Calculated properties

MACE-MPA-0 (machine-learned potential) run on lead zirconium titanium oxide Pb3ZrTi2O9 (space group P4mm) finished: mean atomic volume = 14.7 Å³/atom
PBE+D3(BJ) run on ordered Cd0.5Mg0.5Cl2 (space group C2/m) finished: mean atomic volume = 23.7 Å³/atom
rev-vdW-DF2 run on cadmium sulfide CdS (space group P6_3/mmc) finished: mean atomic volume = 20.7 Å³/atom [experiment: CdS (F-43m): volume = 24.81 Å³/atom (diffraction)]
MACE-MPA-0 (machine-learned potential) run on Fe6Co5Ni (space group Pmmm), +1.6% uniaxial strain along [010] finished: mean atomic volume = 11.7 Å³/atom
SevenNet-l3i5 (machine-learned potential) run on In3Sb2As (space group C222) finished: mean atomic volume = 34.2 Å³/atom
WC run on Mg2CdZn3Se6 (space group P3m1), +1% biaxial strain in the (11-20) plane finished: mean atomic volume = 25.3 Å³/atom
LDA run on YHg intermetallic (space group Pm-3m) finished: mean atomic volume = 23.8 Å³/atom [experiment: volume = 24.96 Å³/atom (diffraction)]
PBEsol run on ordered Mg0.5Zn0.5SiN2 (space group P2_1), +0.75% biaxial strain parallel to (001) finished: mean atomic volume = 10.6 Å³/atom
r²SCAN run on Mn5FeGe2 (space group Amm2) finished: mean atomic volume = 14.0 Å³/atom
PBEsol run on BaAlSiH (space group P3m1) finished: mean atomic volume = 20.3 Å³/atom
PBE run on zirconium cobalt germanide ZrCo6Ge6 (space group P6/mmm), +3% biaxial strain parallel to (0001) finished: mean atomic volume = 13.9 Å³/atom [experiment: unstrained ZrCo6Ge6 (P6/mmm): volume = 13.32 Å³/atom (diffraction)]
MACE-MPA-0 (machine-learned potential) run on gallium aluminum oxide GaAlO3 (space group R3m), -0.8% biaxial strain parallel to (11-20) finished: mean atomic volume = 9.7 Å³/atom
PBEsol run on Al2Ga2PAs3 (space group R3m) finished: mean atomic volume = 22.2 Å³/atom
PBEsol run on Ga4Al2N3P3 (space group Cm) finished: mean atomic volume = 15.2 Å³/atom
PBE run on ordered HfSn0.5Si0.5O4 (space group I-4m2), -3% biaxial strain parallel to (001) finished: mean atomic volume = 11.7 Å³/atom
PET-OMat-S+D3(BJ) (machine-learned potential) run on ordered LiCl0.75Br0.25 (space group C2/m), -1.2% biaxial strain parallel to (010) finished: mean atomic volume = 16.5 Å³/atom
PBE run on CsCl-type PdIn, pressure: 3 GPa finished: mean atomic volume = 17.7 Å³/atom
PBEsol run on gadolinium ruthenium germanide GdRu2Ge2 (space group I4/mmm), -1% biaxial strain parallel to (001) finished: mean atomic volume = 17.3 Å³/atom
PET-OMAD-S (machine-learned potential) run on Ti3Mo3Si5 (space group Cm) finished: mean atomic volume = 14.9 Å³/atom
LAK run on barium lead zirconium oxide BaPbZr2O6 (space group Pmm2), +3% biaxial strain parallel to (001) finished: mean atomic volume = 15.8 Å³/atom
CHGNet 0.3.0 (machine-learned potential) run on WMo (space group Cmmm), +1.6% biaxial strain in the (100) plane finished: mean atomic volume = 16.2 Å³/atom
PET-OMAD-S (machine-learned potential) run on tetragonal BaFe2As2, +3% biaxial strain parallel to (001) finished: mean atomic volume = 19.3 Å³/atom [experiment: unstrained BaFe2As2 (I4/mmm): volume = 20.43 Å³/atom (293 K, diffraction)]
rev-vdW-DF2 run on zirconium tantalum carbide ZrTaC2 (space group R-3m), ε_[0001] = -1.2%, uniaxial finished: mean atomic volume = 11.8 Å³/atom
LDA run on Na2PdC2 (space group P-3m1), +2.4% biaxial strain in the (0001) plane finished: mean atomic volume = 17.8 Å³/atom